Compound & Symmetry & Case & Functional & Result & measured \\
\hline
orthorhombic Tl$_{2}$VO$_{3}$ & Pnma & - & r2SCAN+U & ρ 7.25 g/cm³; E$_{hull}$ (compound itself excluded from the hull) 40 meV per atom & - \\
rhombohedral Zn$_{4}$GeO$_{6}$ & R3 & - & HSE06 & calculated energy gap 3.0 eV & - \\
trigonal Bi$_{7}$Te & P$\bar{3}$m1 & - & r2SCAN+rVV10 & shear modulus of elasticity 18 GPa; modulus of elasticity 46 GPa & - \\
orthorhombic Cu$_{2}$ZnSnS$_{4}$ (copper zinc tin sulfide) & Pmn2$_{1}$ & - & HSE06 & calculated minimum direct energy gap 1.34 eV; ρ 4.51 g/cm³; E$_{hull}$ (compound itself excluded from the hull) 7 meV per atom & Cu2ZnSnS4 (tetragonal, I-4): density = 4.61 g/cm³ \\
BaAlGe & P-6m2 & - & r2SCAN & ΔH$_{f}$ -0.6 eV atom⁻¹ & - \\
monoclinic TiTaO$_{4}$ & P2$_{1}$/c & - & r2SCAN & ΔH$_{f}$ -3.1 eV atom⁻¹ & - \\
tetragonal ZnMn$_{4}$N$_{5}$ & I4/m & compare: mixture & LDA against the same mixture relaxed again & LDA energy relative to the mixture of competing phases 67 meV per atom & - \\
Sc3ZrC3O & Pm-3m & spin-orbit: if heavy & anisotropic Eliashberg theory in r2SCAN & anisotropic Eliashberg Tc with the r2SCAN functional (incl. SOC correction, if any) 2.4 K & - \\
Fe2CoAl & F-43m & - & r2SCAN & ρ 7.06 g/cm³; E$_{hull}$ (compound itself excluded from the hull) 70 meV per atom; cohesive energy 4.63 eV atom⁻¹; DOS at E$_{F}$ 0.80 per eV per atom & - \\
triclinic Cd$_{2}$B$_{2}$O$_{5}$ (cadmium pyroborate) & P$\bar{1}$ & - & HSE06 & average volume per atom 12 Å3/atom & volume = 11.68 Å³/atom (293 K, diffraction) \\
tetragonal MgNiO$_{2}$ & I4$_{1}$/amd & temperature: 300 & Boltzmann equation in r2SCAN+U & mean relative phonon linewidth at 300 K (BTE, r2SCAN+U) 1.00 %; wave-like tunneling fraction of the lattice thermal conductivity at 300 K from the Boltzmann transport equation with r2SCAN+U 1.00 % & - \\
orthorhombic AlCl₃ (011) & No. 70 & - & r2SCAN & ionization energy 8.7 eV & - \\
cubic LiTiAl$_{6}$ & Fm$\bar{3}$m & - & r2SCAN & ΔH$_{f}$ -0.2 eV atom⁻¹ & - \\
SrAcGaTiO6 & F-43m & - & PBE0 & ΔH$_{f}$ -3.1 eV atom⁻¹ & - \\
rhombohedral ZrSnO$_{3}$ & R$\bar{3}$ & - & r2SCANh & net magnetic moment μ 0.0 Bohr magnetons per atom & - \\
tetragonal KBa$_{4}$Bi$_{3}$O & I4/mcm & - & HSE06 & calculated energy gap 1.3 eV & - \\
cubic Pd$_{3}$S$_{4}$ & Pm$\bar{3}$n & - & r2SCAN & average volume per atom 20 Å3/atom & - \\
orthorhombic HgAlSbTe & Pmm2 & - & r2SCAN & ΔH$_{f}$ -0.2 eV atom⁻¹ & - \\
V5ReN3 & Cm & start: r²SCAN & G0W0@r2SCAN & G0W0 quasiparticle lifetime of electrons 2 eV above the Fermi level 3.1 fs; G0W0 electron inelastic mean free path at 2 eV 0.6 nm; hot-hole lifetime at 2 eV (G0W0) 5.8 fs; inelastic mean free path (IMFP) of 2 eV holes from G₀W₀ 0.9 nm; G0W0 electron inelastic mean free path at 5 eV 0.3 nm & - \\
monoclinic CuAu$_{3}$Ga$_{2}$Al$_{2}$Te$_{8}$ & P2 & - & derived from AMSET without the carriers' screening of phonons (r2SCAN's bands fitted to HSE06's, with spin-orbit coupling), and from the phonons' Boltzmann equation (r2SCAN) & peak p-type ZT at 900 K with the lattice thermal conductivity scaled from 300 K 4.40 & - \\
rhombohedral Mg$_{2}$Hg & R$\bar{3}$m & - & r2SCAN & ΔH$_{f}$ -0.1 eV atom⁻¹ & Mg2Hg (phase not stated): formation enthalpy = -79.9 kJ/mol (298 K, Knudsen effusion mass spectrometry) \\
cubic V$_{6}$IrSi & Pm$\bar{3}$ & double counting: fixed, kelvin: 600 & r2SCAN+DMFT at 600 K with a fixed double counting & share of the density of states projected onto magnetic ions at the poorer gap edge in dynamical mean-field theory (0 if there is no gap or a wide band sets it) 0.00 % & - \\
hexagonal FeNi$_{3}$ & P6$_{3}$/mmc & - & phonons alone in PBEsol, with the spins held in order, at 300 K & phonon contribution to the electrical resistivity at 300 K 2.61 uOhm cm; electron mean free path due to electron-phonon scattering at 300 K 57.7 nm & - \\
monoclinic Y$_{2}$AlTeSeBr$_{3}$Cl$_{2}$ & C2/c & - & r2SCAN with the gap of HSE06, with independent particles & thin-film extinction coefficient (k) at λ = 193 nm 1.16; Re(ñ) of the film at 193 nm 2.18 & - \\
tetragonal CdIn$_{2}$Sn & P4/mmm & - & r2SCAN+rVV10 & ΔH$_{f}$ 0.1 eV atom⁻¹ & - \\
Pb2GeTa4O13 & P1 & (001) surface & r2SCAN & E$_{surf}$ 0.9 J/m2 & - \\
tetragonal BeInGaSnAs$_{4}$ & I$\bar{4}$ & (1 0 0) facet & r2SCAN & E$_{surf}$ 0.9 J/m2 & - \\
rhombohedral MgIn$_{3}$Sb$_{3}$Te & R3m & start: r²SCAN, carriers: electrons & G0W0@r2SCAN & m$_{e}$* (G0W0, lightest direction) 0.08 m₀; G0W0 electron effective mass along the heaviest direction 0.10 m₀; assured electron DOS mass m$_{de}$ from one-shot GW 0.08 m₀; N$_{v}$*K* (electrons, G_0W_0) 0.9; assured electron complexity factor (G0W0) 0.9 & - \\
Mo2B & Cmcm & spin-orbit: if heavy & linear response in r2SCAN & electron-phonon coupling strength 0.39 & - \\
monoclinic Y2O3 & C2/m & wavelength: 193, thickness: 2000, diameter: 50, bias: 3, gap: HSE06, bands: semilocal & AMSET (on r2SCAN's bands) & μ$_{e}$ in the photodiode 12.6 cm2/V·s; μ$_{p}$ in the photodiode 3.3 cm2/V·s & - \\
Sc4Ga4Ti7GeNb4Sb4O48 & Cm & (110) surface & r2SCAN & E$_{surf}$ 1.1 J/m2 & - \\
hexagonal HfRuP & P$\bar{6}$2m & spin-orbit: if heavy & Eliashberg theory (on r2SCAN's linear response, with PBEsol's spin-orbit correction) & coherence length ξ of the defect-free superconductor from r2SCAN, with any correction for spin-orbit interaction 7 nm; spread of the SC gap Δ(k) over the FS (r2SCAN, incl. any SOC correction) 29 %; r2SCAN λ⟨ω²⟩ with spin-orbit correction where applied 484 meV² & - \\